{"formula": "PbSiAs2", "sg": "R3m", "case": "Al substituting for Si, under -1.5% of biaxial strain in the (0001) plane (on the ordered crystal's own axes), 1 in 7", "xc": "PBE+D3(BJ)", "unit-cell edge length a [angstrom]": 3.820, "mean dopant–neighbour distance over the 4 closest atoms [angstrom]": 2.496}
{"formula": "K", "sg": "Im-3m", "case": "Rb substituting for K, 1 in 32", "xc": "PBE", "unit-cell edge length a [angstrom]": 5.289, "mean dopant–neighbour distance over the 8 closest atoms [angstrom]": 4.635, "change in cell volume per atom [%]": 0.590}
{"formula": "CdSnO3", "sg": "C2/m", "xc": "PBEsol", "remark": "doubtful", "unit-cell edge length a [angstrom]": 11.89}
{"formula": "Ta3S4", "sg": "C2/m", "xc": "PBE", "unit-cell edge length a [angstrom]": 13.58, "cell parameter along the b axis [angstrom]": 3.244, "length of lattice vector c [angstrom]": 6.078, "mass density [g/cc]": 9.092, "average nearest-neighbour interatomic distance [angstrom]": 2.482, "conventional unit cell angle β [deg]": 113.8}
{"formula": "NiPS3", "sg": "C2/m", "xc": "PBE+D3(BJ)", "remark": "not the ground state", "unit-cell edge length a [angstrom]": 5.763, "cell parameter along the b axis [angstrom]": 9.972, "length of lattice vector c [angstrom]": 6.454, "mass density [g/cc]": 3.489, "average nearest-neighbour interatomic distance [angstrom]": 2.120, "conventional unit cell angle β [deg]": 107.5, "experiment": "a = 5.815, b = 10.087, c = 6.627 Å (monoclinic layered, powder XRD, on the paper's own axes)"}
{"formula": "In5AlP2As4", "sg": "Pm", "case": "Te_As (site 2 of 4), 1 out of 8", "xc": "r2SCAN", "unit-cell edge length a [angstrom]": 7.415, "cell parameter along the b axis [angstrom]": 4.248, "length of lattice vector c [angstrom]": 10.43, "mean dopant–neighbour distance over the 4 closest atoms [angstrom]": 2.861, "change in cell volume per atom [%]": 3.248}
{"formula": "BaGa2H2", "sg": "P-3m1", "case": "F_H, 1 out of 12", "xc": "PBE", "unit-cell edge length a [angstrom]": 4.563, "length of lattice vector c [angstrom]": 5.000, "mean nearest-neighbor distance d_NN of the dopant site [angstrom]": 2.136, "change in cell volume per atom [%]": 1.708}
{"formula": "CdHgZnTe3", "sg": "Imm2", "xc": "PBE", "unit-cell edge length a [angstrom]": 4.572, "cell parameter along the b axis [angstrom]": 4.577, "length of lattice vector c [angstrom]": 19.53, "mass density [g/cc]": 6.187, "average nearest-neighbour interatomic distance [angstrom]": 2.781, "smallest interatomic separation [angstrom]": 2.709}